[HSEsol] RuNbO4 (Cmmm, No. 65), uniaxial strain ε = +0.8% along [100]: computed energy band gap = 0.0 eV
[DFT-PBE] InGa2P2As (Imm2, No. 44), uniaxial strain ε = +2.4% along [100]: computed lowest direct bandgap = 0.785 eV
[r2SCAN+rVV10] MgGe2ZrO5 (P3m1, No. 156): directional harmonic mean hole mass ⟨1/m_h*⟩⁻¹ = 4.270 m₀
[PET-OMat-S (machine-learned potential)] BaSrTi2O6 (P4/mmm): atomic volume = 13 Å^3/atom
[DFT-PBEsol] YNi2Si2 (I4/mmm, No. 139), P = 8 GPa: atomic volume = 14 Å^3/atom; vs experiment: YNi2Si2 (I4/mmm) at ambient pressure: volume 14.97 Å³/atom (diffraction)
[PBE0@PBE] GaY5N6 (P-6m2): computed lowest direct bandgap = 2.618 eV
[PET-OMat-S (machine-learned potential)] Zr3Hf (Pm-3m) (remark: without LO-TO splitting): top zone-centre optical mode = 168 cm-1
[DFT (LDA)] B2 AuZn, P = 15 GPa: DOS within ~0.2 eV of E_F = 0.226 states/eV per atom, mean Fermi speed = 14.72 10⁵ m/s, direction-averaged ω_p = 10.05 eV, direction-averaged ρλ = 7.704 10⁻¹⁶ Ω m²
[DFT-PBE] Hf2TiVSe8 (Pm, No. 6): ΔH_f = -0.9 eV atom⁻¹
[DFT-PBE] ScInN2 (R-3m), -2% biaxial strain in the (0001) plane (remark: without LO-TO splitting): top zone-centre optical mode = 587 cm-1
[PBE+D3(BJ)] AgSbS2 (R-3m, No. 166) (remark: without LO-TO splitting): top zone-centre optical mode = 250 cm-1
[DFT-PBEsol] PdAuAg6 (P4/mmm, No. 123): DOS within ~0.2 eV of E_F = 0.234 states/eV per atom
[PET-OMat-S (machine-learned potential)] Ga3AlN4 (P-43m), +1% biaxial strain in the (110) plane: strain energy = 2.813 meV/atom, ⟨σ_∥⟩ (tension positive) = 3.854 GPa
[DFT (LDA)] Rb2AgSbCl6 (Fm-3m, No. 225), +1.2% (111) biaxial strain: directional harmonic mean hole mass ⟨1/m_h*⟩⁻¹ = 0.319 m₀, strain energy = 0.738 meV/atom, ⟨σ_∥⟩ (tension positive) = 0.391 GPa
[DFT-PBE] ordered Mg0.375Cd0.625O (Pm, No. 6): electron effective mass = 0.18 m₀
[DFT-PBEsol] ordered W0.75Mo0.25O3 (Amm2, No. 38): longest O–neighbour distance in the first coordination sphere = 1.901 angstrom